According to PBE, Li2AgSn (space group Fm-3m) has a bulk elastic modulus of 42 GPa.

When LaN (Fm-3m) is measured, the bulk modulus is 135.5 GPa (powder, high-pressure XRD). At the MACE-MPA-0 (machine-learned potential) level, rock-salt LaN shows a bulk elastic modulus of 124 GPa.

At the PET-OMat-S (machine-learned potential) level, CoNiSiSn (space group P4mm, #99) shows a bulk elastic modulus of 134 GPa.

In the lab, Pt (Fm-3m) shows a bulk modulus of 278.3 GPa (fcc). According to LAK, fcc Pt has a bulk elastic modulus of 210 GPa.

At the MACE-MPA-0 (machine-learned potential) level, BrClK2 (space group P4/mmm, #123) shows a bulk elastic modulus of 16 GPa.

At the PET-MAD-S 1.6 (machine-learned potential) level, AuInS2 (space group P3m1, #156) shows a bulk elastic modulus of 47 GPa.

According to SevenNet-0 (machine-learned potential), AlBiGaP (space group Pmm2, #25) (remark: doubtful: it relaxed to a cell whose proportions differ from the given one's by over 8%) has a bulk elastic modulus of 46 GPa.

According to PET-OMat-S (machine-learned potential), HgMgS2 (space group P-4m2, #115) has a bulk elastic modulus of 52 GPa.